{"compound": "GaAu2Cd", "space_group": "#194", "method": "DFT-PBEsol", "mean atomic volume [Å3/atom]": 18.3}
{"compound": "TlAsP2S6", "space_group": "#4", "system": "at the lattice parameters of TlSbP2S6", "method": "DFT-r2SCAN", "remark": "doubtful", "electron band mass [mₑ]": 0.60}
{"compound": "CdSrRb2P2", "space_group": "#115", "method": "HSEsol", "calculated band gap Eg [eV]": 1.34}
{"compound": "Mn5Au6", "space_group": "#71", "method": "MACE-MPA-0 (machine-learned potential)", "remark": "not the ground state", "GH [GPa]": 27.45, "Hill Young's modulus EH [GPa]": 75.50, "ν_VRH": 0.375, "isotropic aggregate VP [km s⁻¹]": 3.299, "vt (polycrystal) [km s⁻¹]": 1.474, "Debye temperature from elastic wave velocities [K]": 191.0}
{"compound": "Co7Cr", "space_group": "#123", "system": "+1.5% equibiaxial strain in (001)", "method": "DFT-PBEsol", "remark": "doubtful", "εzz (z normal to the (001) plane) [%]": -1.706}
{"compound": "Li2PtH6", "space_group": "Fm-3m", "system": "+2% uniaxial strain along [110]", "method": "MACE-MPA-0+D3(BJ) (machine-learned potential)", "energy relative to the unstrained structure [meV/atom]": 0.611, "σ_uniaxial (tensile > 0) [GPa]": 1.187}
{"compound": "PbAg8", "space_group": "#139", "method": "MACE-MPA-0 (machine-learned potential)", "frequency of the lowest Γ-point optical mode (negative values denote imaginary frequencies) [cm^-1]": 57.26}
{"compound": "RhYH6", "space_group": "#166", "system": "-1% [0001] uniaxial strain", "method": "DFT-HSE06", "mean atomic volume [Å3/atom]": 8.1}
{"compound": "UPtSn", "space_group": "F-43m", "method": "DFT-PBEsol", "electronic density of states near the Fermi level (within about 0.2 eV) [states/eV per atom]": 2.337, "⟨vF⟩ [10⁵ m/s]": 0.488, "spin polarisation of the electronic states near the Fermi level [%]": 99.04, "GH [GPa]": 40.21, "Hill Young's modulus EH [GPa]": 109.1, "C11 [GPa]": 194.8}
{"compound": "Au2Cs3Cl3IBr", "space_group": "#119", "method": "DFT-HSE06", "calculated Eg^dir [eV]": 2.280}
{"compound": "GaScRbF7", "space_group": "#38", "system": "+2.4% axial strain along [001] at fixed cross-section", "method": "DFT-HSE06", "calculated band gap Eg [eV]": 6.98}
{"compound": "VLiO3", "space_group": "#148", "method": "DFT-PBEsol", "ΔEf [eV atom⁻¹]": -2.41}
{"compound": "RuTeSe", "space_group": "#10", "method": "DFT-PBEsol", "mean atomic volume [Å3/atom]": 20.3}
{"compound": "post-aragonite CaCO3", "method": "DFT-HSE06", "mean atomic volume [Å3/atom]": 10.8, "experimental value": "CaCO3 (R-3c): volume = 12.14 Å³/atom (diffraction)"}
{"compound": "Co4SiGe", "space_group": "#31", "method": "DFT-PBEsol", "ΔEf [eV atom⁻¹]": -0.36}
{"compound": "Hg2Pb2S3Te", "space_group": "#160", "method": "SevenNet-l3i5 (machine-learned potential)", "mean atomic volume [Å3/atom]": 33.4}
{"compound": "RuCu5", "space_group": "P4/mmm", "method": "PET-OMAD-S (machine-learned potential)", "ΔEf [eV atom⁻¹]": 0.12}
{"compound": "Rb2Pt3S4", "space_group": "Fmmm", "system": "-1% biaxial strain in the (001) plane", "method": "DFT-PBEsol", "lattice parameter a [angstrom]": 6.318, "unit-cell parameter b [angstrom]": 10.74, "unit-cell parameter c [angstrom]": 12.97, "D_calc [g/cm^3]": 6.675, "average nearest-neighbor distance ⟨dNN⟩ [angstrom]": 2.604, "minimum first-shell distance around Rb [angstrom]": 3.533, "experimental value": "Rb2Pt3S4 (Fmmm): a = 6.39, b = 10.84, c = 13.3 Å (diffraction, on the paper's own axes)"}
{"compound": "V2ZrC", "space_group": "#63", "method": "DFT-r2SCAN", "electronic density of states near the Fermi level (within about 0.2 eV) [states/eV per atom]": 0.687}
{"compound": "CoPSiO", "space_group": "#26", "method": "PET-OMat-S (machine-learned potential)", "mean atomic volume [Å3/atom]": 15.5}
{"compound": "In3Pd4Co", "space_group": "#10", "system": "ε_biax = +1.6% in the (001) plane, all other strains zero", "method": "DFT-HSE06", "electronic density of states near the Fermi level (within about 0.4 eV) [states/eV per atom]": 0.276, "maximum local spin moment [μB]": 2.002}
{"compound": "NiMgGe2", "space_group": "#63", "method": "DFT-r2SCAN", "ΔEf [eV atom⁻¹]": -0.16}
{"compound": "Zn3HfRh8", "space_group": "P3m1", "method": "r2SCAN+SOC", "mean atomic volume [Å3/atom]": 15.2}
{"compound": "TiZr2Hf2S10", "space_group": "#160", "method": "MACE-MPA-0 (machine-learned potential)", "mean atomic volume [Å3/atom]": 18.0}